First-principles data

Q: What does PET-OMAD-S (machine-learned potential) give for ordered Cd$_{0.8}$Zn$_{0.2}$Se$_{0.4}$Te$_{0.6}$ (Imm2)?
A: The modulus of rigidity (Hill average) is 15.70 GPa, the Young's modulus (Voigt–Reuss–Hill average) is 42.22 GPa, the VRH Poisson's ratio is 0.345, the polycrystalline P-wave velocity is 3.395 km/s, the S-wave velocity of the polycrystalline material is 1.651 km/s and the Debye temperature from elastic constants is 176.9 K.

Q: What does DFT-PBE give for Ge$_{3}$SSe$_{2}$ (P-3m1)?
A: The modulus of rigidity (Hill average) is 46.22 GPa, the Young's modulus (Voigt–Reuss–Hill average) is 110.3 GPa, the elastic constant C$_{11}$ is 117.5 GPa, the elastic constant C$_{12}$ is 24.57 GPa, the elastic constant C$_{13}$ is 37.99 GPa and the elastic constant C$_{33}$ is 103.8 GPa.

Q: What does SevenNet-l3i5 (machine-learned potential) give for Cr$_{2}$HfCN$_{2}$ (I4/mmm) (remark: not the ground state)?
A: The modulus of rigidity (Hill average) is 135.1 GPa, the Young's modulus (Voigt–Reuss–Hill average) is 348.0 GPa, the elastic constant C$_{11}$ is 445.2 GPa, the elastic constant C$_{12}$ is 249.2 GPa, the elastic constant C$_{13}$ is 131.8 GPa and the elastic constant C$_{33}$ is 550.9 GPa.

Q: What does PET-OMat-S (machine-learned potential) give for Li$_{12}$CrMoN$_{8}$ (P-4m2)?
A: The modulus of rigidity (Hill average) is 69.10 GPa, the Young's modulus (Voigt–Reuss–Hill average) is 162.4 GPa, the elastic constant C$_{11}$ is 185.4 GPa, the elastic constant C$_{12}$ is 48.44 GPa, the elastic constant C$_{13}$ is 32.65 GPa and the elastic constant C$_{33}$ is 156.9 GPa.

Task: estimate the PET-OMat-S+D3(BJ) (machine-learned potential) result for Y$_{2}$AlVO$_{7}$ (Cm).
Answer: modulus of rigidity (Hill average) 39.87 GPa, Young's modulus (Voigt–Reuss–Hill average) 107.5 GPa, VRH Poisson's ratio 0.348, polycrystalline P-wave velocity 6.597 km/s, S-wave velocity of the polycrystalline material 3.189 km/s and Debye temperature from elastic constants 441.1 K

Q: What does DFT-r2SCAN give for Sn$_{3}$S$_{2}$Se (P-3m1) (in the unit cell of Cd$_{3}$S$_{2}$Se)?
A: The modulus of rigidity (Hill average) is 32.47 GPa, the Young's modulus (Voigt–Reuss–Hill average) is 88.77 GPa, the elastic constant C$_{11}$ is 159.6 GPa, the elastic constant C$_{12}$ is 68.52 GPa, the elastic constant C$_{13}$ is 106.5 GPa and the elastic constant C$_{33}$ is 119.4 GPa.

Task: estimate the PET-OMat-S+D3(BJ) (machine-learned potential) result for alpha-Mg$_{3}$Bi$_{2}$.
Answer: modulus of rigidity (Hill average) 14.88 GPa, Young's modulus (Voigt–Reuss–Hill average) 40.20 GPa, elastic constant C$_{11}$ 64.10 GPa, elastic constant C$_{12}$ 44.25 GPa, elastic constant C$_{13}$ 28.31 GPa and elastic constant C$_{33}$ 74.67 GPa
Measurements on it find a shear modulus of 13.4 GPa (resonant ultrasound spectroscopy) and a Young's modulus of 36 GPa (by resonant ultrasound spectroscopy).

Q: What does DFT (LDA) give for α-SnSe?
A: The modulus of rigidity (Hill average) is 22.41 GPa, the Young's modulus (Voigt–Reuss–Hill average) is 56.17 GPa and the VRH Poisson's ratio is 0.253.
When SnSe (Pnma) is measured, the shear modulus is 16 GPa (α), the Young's modulus is 26.4 GPa (ultrasonic pulse echo) and the Poisson's ratio is 0.37 (ultrasonic pulse echo).